- Zr3S2Te2Se2 in P1, #1, P1 order with 67% unlike pairs: r²SCAN+D3(BJ) lattice parameter a 6.599 Å, b-axis length 6.605 Å, lattice parameter c 7.342 Å, volumetric mass density 5.128 g/cm^3, average nearest-neighbor distance 2.660 Å
- AuSbAs in P2_13, #198, at 1 GPa: DFT (r2SCAN) lattice parameter a 6.469 Å, volumetric mass density 9.660 g/cm^3, average nearest-neighbor distance 2.644 Å, shortest center-to-vertex distance in the Au coordination polyhedron 2.635 Å, maximum distance from Au to its first-shell neighbors 2.758 Å, relative change in volume ΔV/V0 -1.067 %
- Np2Te5 in P4_2/nmc, #137: DFT (PBEsol) lattice parameter a 5.933 Å, lattice parameter c 10.97 Å, volumetric mass density 9.563 g/cm^3, average nearest-neighbor distance 2.993 Å, shortest center-to-vertex distance in the Te coordination polyhedron 2.897 Å, maximum distance from Te to its first-shell neighbors 3.353 Å
- C4H6Cl10Ge4 in P-1, #2, -1% uniaxial strain along [010]: HSE06+D3 lattice parameter a 6.398 Å, b-axis length 8.469 Å, lattice parameter c 9.347 Å, volumetric mass density 2.356 g/cm^3, average nearest-neighbor distance 1.669 Å, shortest center-to-vertex distance in the C coordination polyhedron 1.093 Å
- NiHfSi3 in P2/m, #10, -1.6% biaxial strain in the (100) plane: DFT (r2SCAN) lattice parameter a 3.919 Å, b-axis length 3.706 Å, lattice parameter c 10.08 Å, volumetric mass density 7.414 g/cm^3, average nearest-neighbor distance 2.291 Å, shortest center-to-vertex distance in the Ni coordination polyhedron 2.126 Å
- InSe in I4/mmm, #139, -3% biaxial strain in the (110) plane: DFT (r2SCAN) lattice parameter a 4.146 Å, lattice parameter c 11.16 Å, volumetric mass density 6.715 g/cm^3, average nearest-neighbor distance 2.602 Å, shortest center-to-vertex distance in the In coordination polyhedron 2.602 Å, maximum distance from In to its first-shell neighbors 3.007 Å; vs experiment: unstrained InSe (phase not stated): density = 5.55 g/cm³
- Rh12ZrHfSc2 in I4/mmm, #139: DFT (r2SCAN) lattice parameter a 7.828 Å, lattice parameter c 7.825 Å, volumetric mass density 11.04 g/cm^3, average nearest-neighbor distance 2.756 Å
- Ga5Ru2Ba in Immm, #71, +1% biaxial strain in the (001) plane: DFT (r2SCAN) lattice parameter a 4.337 Å, b-axis length 7.189 Å, lattice parameter c 10.92 Å, volumetric mass density 6.710 g/cm^3, average nearest-neighbor distance 2.580 Å, shortest center-to-vertex distance in the Ga coordination polyhedron 2.355 Å
- NaS8 in Cm, #8, at 1.5 GPa: DFT (r2SCAN) lattice parameter a 9.254 Å, b-axis length 8.733 Å, lattice parameter c 6.698 Å, volumetric mass density 2.236 g/cm^3, average nearest-neighbor distance 1.993 Å, average distance from the Na site to its 7 nearest neighbors 2.863 Å
- Hf2Mg2SbAs in Cmcm, #63: DFT (r2SCAN) lattice parameter a 5.990 Å, b-axis length 14.43 Å, lattice parameter c 5.987 Å, volumetric mass density 7.732 g/cm^3, average nearest-neighbor distance 2.821 Å, shortest center-to-vertex distance in the Mg coordination polyhedron 2.782 Å
- SbP5 in Cm, #8, -3% biaxial strain in the (001) plane: r²SCAN+D3(BJ) lattice parameter a 12.74 Å, b-axis length 3.382 Å, lattice parameter c 5.636 Å, volumetric mass density 3.912 g/cm^3, average nearest-neighbor distance 2.278 Å, shortest center-to-vertex distance in the Sb coordination polyhedron 2.510 Å
- CuNb2 in P6_3/mmc, #194: DFT (r2SCAN) lattice parameter a 4.504 Å, lattice parameter c 5.450 Å, volumetric mass density 8.650 g/cm^3, average nearest-neighbor distance 2.642 Å, shortest center-to-vertex distance in the Cu coordination polyhedron 2.600 Å, maximum distance from Cu to its first-shell neighbors 2.936 Å
- Mn4WTa5 in P4/mmm, #123, at 3 GPa: DFT (r2SCAN) lattice parameter a 3.069 Å, lattice parameter c 15.45 Å, volumetric mass density 14.94 g/cm^3, average nearest-neighbor distance 2.654 Å
- LiS8 in Cm, at 3 GPa: DFT (r2SCAN) lattice parameter a 10.03 Å, b-axis length 7.380 Å, lattice parameter c 6.054 Å, volumetric mass density 2.455 g/cm^3, average nearest-neighbor distance 1.950 Å, shortest center-to-vertex distance in the S coordination polyhedron 1.875 Å
- VTi3S3Se5 in P3m1, #156, +1.5% uniaxial strain along [1-100]: rev-vdW-DF2 lattice parameter a 3.418 Å, lattice parameter c 24.44 Å, volumetric mass density 4.650 g/cm^3, average nearest-neighbor distance 2.498 Å, shortest center-to-vertex distance in the V coordination polyhedron 2.415 Å, maximum distance from V to its first-shell neighbors 2.434 Å
- C28H16S2 in P2_1/c, #14, at 3 GPa: r²SCAN+D3(BJ) lattice parameter a 11.90 Å, b-axis length 4.464 Å, lattice parameter c 15.73 Å, volumetric mass density 1.743 g/cm^3, average nearest-neighbor distance 1.189 Å, shortest center-to-vertex distance in the S coordination polyhedron 1.735 Å; vs experiment: C28H16S2 (P21/c): a = 12.339, b = 4.748, c = 16.949 Å (single crystal, 113 K, single-crystal X-ray diffraction, on the paper's own axes)
- Al6NP4As in P3m1, #156, at 8 GPa: hybrid DFT (HSE06) lattice parameter a 3.674 Å, lattice parameter c 18.18 Å, volumetric mass density 2.928 g/cm^3, average nearest-neighbor distance 2.205 Å, shortest center-to-vertex distance in the Al coordination polyhedron 1.856 Å, maximum distance from Al to its first-shell neighbors 2.363 Å
- Mg2GeSiO6 in Cc, -2.4% uniaxial strain along [001]: DFT (r2SCAN) lattice parameter a 9.510 Å, b-axis length 8.957 Å, lattice parameter c 4.953 Å, volumetric mass density 3.939 g/cm^3, average nearest-neighbor distance 1.741 Å, shortest center-to-vertex distance in the Mg coordination polyhedron 1.980 Å
- SnNb2Ca2Ge in Cmcm, #63, -0.5% uniaxial strain along [010]: DFT (r2SCAN) lattice parameter a 5.840 Å, b-axis length 16.52 Å, lattice parameter c 5.834 Å, volumetric mass density 5.396 g/cm^3, average nearest-neighbor distance 2.901 Å, shortest center-to-vertex distance in the Sn coordination polyhedron 2.927 Å
- FeMn3Ti4 in I4/mmm, #139, +0.8% uniaxial strain along [001]: DFT (r2SCAN) lattice parameter a 4.176 Å, lattice parameter c 23.83 Å, volumetric mass density 6.589 g/cm^3, average nearest-neighbor distance 2.560 Å, shortest center-to-vertex distance in the Ti coordination polyhedron 2.558 Å, maximum distance from Ti to its first-shell neighbors 2.576 Å
- Al5Ni4Ru in P4/mmm, #123, -0.75% uniaxial strain along [001]: DFT (r2SCAN) lattice parameter a 2.935 Å, lattice parameter c 14.00 Å, volumetric mass density 6.481 g/cm^3, average nearest-neighbor distance 2.498 Å, shortest center-to-vertex distance in the Ni coordination polyhedron 2.481 Å, maximum distance from Ni to its first-shell neighbors 2.935 Å
- AlScGa4Y2N8 in Amm2, #38, -2% uniaxial strain along [001]: hybrid DFT (HSE06) lattice parameter a 6.878 Å, b-axis length 6.793 Å, lattice parameter c 8.916 Å, volumetric mass density 5.108 g/cm^3, average nearest-neighbor distance 1.983 Å, shortest center-to-vertex distance in the Sc coordination polyhedron 2.027 Å
- CdZn4S2Se3 in R3m, +2.4% biaxial strain in the (0001) plane: hybrid DFT (HSE06) lattice parameter a 4.109 Å, lattice parameter c 48.49 Å, volumetric mass density 4.741 g/cm^3, average nearest-neighbor distance 2.427 Å, shortest center-to-vertex distance in the Zn coordination polyhedron 2.343 Å, maximum distance from Zn to its first-shell neighbors 2.499 Å
- NbSn2PtTe7Se in Pm, -2.25% uniaxial strain along [001]: DFT (PBEsol) lattice parameter a 5.807 Å, b-axis length 8.078 Å, lattice parameter c 7.117 Å, volumetric mass density 7.449 g/cm^3, average nearest-neighbor distance 2.695 Å, shortest center-to-vertex distance in the Sn coordination polyhedron 2.755 Å